Formula, Symmetry, System, Method, Remark, Result, measured
Ta2NbN3, Pmc21, +1.5% biaxial strain in the (100) plane, PET-OMat-S (machine-learned potential), -, V/N 11.9 Å³ per atom, -
Sr2HfSnO6, P4/mmm, -, GLLB-SC, -, CBM effective mass 0.37 m_e, -
MnPd2Ni, Pmm2, -, optB88-vdW, -, magnetization M 1.12 Bohr magnetons per atom, -
RuNi, P4/mmm, on the lattice of RuIr, GGA-PBE, -, "nearest-neighbor distance averaged over all atoms 2.712 Å; ⟨d_NN⟩ (Ni site, 12-fold coordination) 2.714 Å", -
In2GaAlSe6, Cm, -, GGA-PBEsol, -, calculated lowest direct band-gap energy E_dir 0.622 eV, -
AlNbO4, Cmmm, +2.4% biaxial strain in the (010) plane, MACE-MPA-0 (machine-learned potential), -, "strain energy 17.43 meV atom⁻¹; average in-plane normal stress (+ tensile, − compressive) 10.51 GPa", -
Pd3PtGe2Si2, Pm, +1% uniaxial strain along [100], GGA-PBE, -, V/N 16.0 Å³ per atom, -
B3NP2, P3m1, +1.5% uniaxial strain along [11-20], HSE06@PBE, -, calculated lowest direct band-gap energy E_dir 1.267 eV, -
Sn2Pb3Si3, P3m1, -, r²SCAN, -, calculated band gap 0.00 eV, -
TaNbO5, Pmm2, "+2% biaxial strain in the (100) plane, other dimensions held", HSE06@PBE, -, calculated lowest direct band-gap energy E_dir 4.450 eV, -
GaTe, -, "sheet, -0.75% biaxial strain in its plane", PBE+D3(BJ), -, lowest optical-branch frequency at the BZ center (negative for an imaginary mode) 43.30 cm⁻¹, -
WN, C2/m, -, GGA-PBEsol, -, crystallographic density D_x 15.37 g/cm^3; nearest-neighbor distance averaged over all atoms 2.065 Å; a 4.084 Å; b-axis length 3.924 Å; lattice parameter c 5.447 Å; β (conventional cell) 101.6 degrees, "WN (hexagonal, P-6m2): density = 15940 kg/m³"
PbSnO2, Cmc21, at 4.5 GPa, rVV10, -, a 4.789 Å; b-axis length 5.048 Å; lattice parameter c 11.32 Å; crystallographic density D_x 8.686 g/cm^3; nearest-neighbor distance averaged over all atoms 2.187 Å; shortest O–neighbor distance in the first coordination shell 2.114 Å, -
ScNbSn4, I422, -, GGA-PBEsol, -, a 7.013 Å; lattice parameter c 5.591 Å; crystallographic density D_x 7.400 g/cm^3; nearest-neighbor distance averaged over all atoms 2.913 Å; shortest Sn–neighbor distance in the first coordination shell 2.972 Å; longest Sn bond length in the first coordination shell 3.709 Å, -
ordered W0.5Mo0.5S2, Pm, +0.75% biaxial strain in the (001) plane, rev-vdW-DF2, doubtful, CBM effective mass 0.63 m_e, -
wurtzite CdS, P63mc, -, HSE06@PBE, -, calculated band gap 2.11 eV, band gap = 2.4 eV (bulk)
ordered TiGe0.25Si1.75, C2, "-3.6% uniaxial strain along [010], other dimensions held", PET-MAD-S 1.6 (machine-learned potential), -, "strain energy 16.33 meV atom⁻¹; uniaxial stress (+ tensile, − compressive) -10.94 GPa", -
YScInN3, I4mm, -, GGA-PBE, -, V/N 13.2 Å³ per atom, -
Ga6PAs5, Cm, -2.25% biaxial strain in the (001) plane, r2SCAN+D3(BJ), -, harmonic average of the effective mass of holes over crystal directions 0.140 m_e, -
ilmenite KSbO3, -, -, MACE-MPA-0 (machine-learned potential), -, V/N 16.0 Å³ per atom, volume = 15.11 Å³/atom (diffraction)
Ti8CN7, Cmmm, +3% biaxial strain in the (001) plane, GGA-PBE, -, "near-Fermi-level density of states (DOS, window half-width ≈ 0.4 eV) 0.433 states/eV per atom; strain energy 30.74 meV atom⁻¹; average in-plane normal stress (+ tensile, − compressive) 15.87 GPa", -
Ta2AlN3, P-6m2, at 4 GPa, SevenNet-l3i5 (machine-learned potential), -, V/N 10.1 Å³ per atom, -
Os2AgZn4Ga, R-3m, -, PET-MAD-S 1.6 (machine-learned potential), -, lowest optical-branch frequency at the BZ center (negative for an imaginary mode) 53.12 cm⁻¹, -
Ti5Nb, Pmm2, -, GGA-PBE, doubtful: it includes the strain energy of another functional's geometry, formation energy per atom 0.04 eV per atom, -
CdCuSn2O6, R3, -, GGA-PBE, -, formation energy per atom -1.20 eV per atom, -
Ge2Sc2Te5, P-3m1, -, GGA-PBEsol, -, formation energy per atom -0.68 eV per atom, -
CuTe, -, 2D sheet, GGA-PBEsol, -, WF 4.47 eV, -
ordered CdSe0.5Te0.5, R3m, -, CHGNet 0.3.0 (machine-learned potential), -, lowest optical-branch frequency at the BZ center (negative for an imaginary mode) 13.95 cm⁻¹, -
Co3NiGeSi3, R3, -, PW91, doubtful: it includes the strain energy of another functional's geometry, formation energy per atom -0.41 eV per atom, -
Pd3Ni3GeSi2, P-6, +0.8% biaxial strain in the (0001) plane, r²SCAN, -, "near-Fermi-level density of states (DOS, window half-width ≈ 0.2 eV) 0.230 states/eV per atom", -
AgSbSe2, P3m1, -, TPSS, doubtful: it includes the strain energy of another functional's geometry, formation energy per atom -0.06 eV per atom, "AgSbSe2 (Fm-3m): formation enthalpy = -91 kJ/mol (298 K, EMF)"
Nb2Se5, I4/mmm, -, GGA-PBEsol, -, "near-Fermi-level density of states (DOS, window half-width ≈ 0.2 eV) 0.532 states/eV per atom", -